[r2SCAN meta-GGA] GeO₇SiY₂ [#8]: mean atomic volume = 13.6 Å³ per atom
[DFT (PBE)] F₃Y [#221]: calculated band gap = 7.21 eV
[DFT (PBE)] NiSi₂ [#225], +2% [111] uniaxial strain (remark: without LO-TO splitting): highest-frequency Γ mode without LO–TO splitting = 313 cm^-1
[PET-OMAD-S (machine-learned potential)] SnTi3C2Ge2 [P3m1]: ΔH_f = 0.24 eV/atom
[DFT (PBEsol)] Co₂FeSi [#225], (001) in-plane biaxial strain of -0.5%: magnetic moment per atom = 1.31 μ_B/atom; vs expt.: unstrained Co2FeSi (L2_1 Heusler, Fm-3m): saturation moment per atom = 1.492 μB (5 K, SQUID magnetometry)
[HSE06@PBE] O₉Pb₃Sn₂Zr [#25], (001) in-plane biaxial strain of +1%: calculated band gap = 3.04 eV
[WC] AlTa₃ [#223]: ΔH_f = -0.11 eV/atom; vs expt.: AlTa3 (phase not stated): formation enthalpy = -37.2 kJ/mol (298 K, Knudsen effusion mass spectrometry)
[TPSS] MoN₅Ta₂W₂ [#156]: calculated band gap = 0.00 eV
[r2SCAN meta-GGA] CdHgSe₃Sn [#156]: ΔH_f = -0.37 eV/atom
[DFT (PBEsol)] LuCuNBr [P3m1] (remark: without LO-TO splitting): highest-frequency Γ mode without LO–TO splitting = 615 cm^-1
[DFT (PBEsol)] 2H-SiC [P63mc], started as wurtzite: elastic modulus C33 = 544.5 GPa, elastic modulus C44 = 148.8 GPa, Poisson's ratio ν_H in the Hill approximation = 0.178, empirical-model Hv = 27.64 GPa, polycrystalline longitudinal elastic wave velocity v_l = 12.09 km s⁻¹, transverse sound velocity v_t of the polycrystalline aggregate = 7.560 km s⁻¹; vs expt.: SiC (6H, P63mc): Knoop hardness = 2460 kgf/mm²; SiC (phase not stated): longitudinal speed of sound = 12000 m/s (ceramic, sintered, typical value), transverse speed of sound = 7.49 km/s; SiC (α, P63mc): Poisson's ratio = 0.14 (ceramic, sintered)
[DFT-LDA] Cs₂CuF₄ [#139], pressurized to 2 GPa (remark: doubtful: the run may have ended in a false, metastable or unconverged electronic or spin state): N(E) within ~0.2 eV of E_F = 0.501 states/eV per atom, maximum site-projected spin moment = 0.000 μB
[PET-OMat-S (machine-learned potential)] Hf2ZrTiN4 [P2/m]: min. optical phonon freq. at Γ (imag. as negative) = 107.3 cm^-1
[DFT (PBEsol)] InGaN2 [Cm]: hole effective mass m_h* harmonically averaged over directions = 0.176 m_e
[DFT-LDA] SSi₂Sn [#8], pressurized to 1.5 GPa: N(E) within ~0.4 eV of E_F = 0.302 states/eV per atom
[r2SCAN meta-GGA] beta-AlLi: N(E) within ~0.2 eV of E_F = 0.130 states/eV per atom
[revPBE] AlFe₃O₆ [#146]: hole effective mass m_h* harmonically averaged over directions = 1.157 m_e, maximum site-projected spin moment = 3.665 μB
[SevenNet-l3i5 (machine-learned potential)] Zn4SeTe3 [P3m1]: min. optical phonon freq. at Γ (imag. as negative) = 33.04 cm^-1
[r2SCAN meta-GGA] β-Ag₂Te: cell parameter a = 7.995 Å, lattice constant b = 4.499 Å, lattice constant c = 9.052 Å, crystal density = 8.246 g/cm³, mean NN distance = 2.864 Å, conventional-cell β = 121.9 degrees; vs expt.: a = 8.162, b = 4.467, c = 8.973 Å (monoclinic beta phase, P21/c setting, on the paper's own axes), density = 8.4 g/cm³ (hessite, monoclinic, specific gravity of mineral)
[WC] C₈GeSi₇ [#156]: calculated band gap = 1.89 eV
[SCAN] Hf₄N₇NbZr₂ [#12]: N(E) within ~0.4 eV of E_F = 0.318 states/eV per atom
[DFT-LDA] GeSeSnTe [#6], pressurized to 0.5 GPa: mean atomic volume = 26.0 Å³ per atom
[DFT-LDA] Ba₂O₆SnTi [#123]: hole effective mass m_h* harmonically averaged over directions = 1.270 m_e
[r2SCAN meta-GGA] IrPdSi₂ [#31], (001) in-plane biaxial strain of -3%: maximum distance from Ir to its first-shell neighbors = 3.008 Å, out-of-plane strain normal to (001) = 2.676 %